Calculated properties

monoclinic CaNbSbO6 in No. 8
functional: r2SCAN+D3(BJ)-ATM
mean electronic relative permittivity: 3.763
long-wavelength refractive index (mean over directions): 1.940

trigonal CaInAlF6 in No. 149
functional: r2SCAN meta-GGA
mean electronic relative permittivity: 2.310
long-wavelength refractive index (mean over directions): 1.520
birefringence (extraordinary less ordinary index): -0.011

tetragonal cadmium telluride in No. 136
functional: GGA-PBEsol
remark: doubtful: two programs disagree under PBEsol
mean electronic relative permittivity: 8.179
long-wavelength refractive index (mean over directions): 2.860
measured: CdTe (F-43m): refractive index = 2.84 (at 1000 nm, 295 K); CdTe (zincblende, F-43m): electronic permittivity = 7.18

tetragonal BaCaBiF in No. 129
functional: AK13
mean electronic relative permittivity: 6.112
long-wavelength refractive index (mean over directions): 2.472

cubic Mg4Te3Se in No. 221
functional: r2SCAN meta-GGA
remark: doubtful
mean electronic relative permittivity: 7.073
long-wavelength refractive index (mean over directions): 2.659

hexagonal Al5C3N in No. 186, -0.5% uniaxial deformation along [11-20]
functional: r2SCAN+D3(BJ)-ATM
mean electronic relative permittivity: 6.467
long-wavelength refractive index (mean over directions): 2.543

orthorhombic Ba4P2O in No. 64, +1% biaxial strain in (001), no Poisson relaxation
functional: r2SCAN meta-GGA
remark: doubtful
mean electronic relative permittivity: 6.934
long-wavelength refractive index (mean over directions): 2.633

trigonal SrGe2S3 in No. 164
functional: GGA-PBEsol
remark: doubtful
mean electronic relative permittivity: 12.84
long-wavelength refractive index (mean over directions): 3.583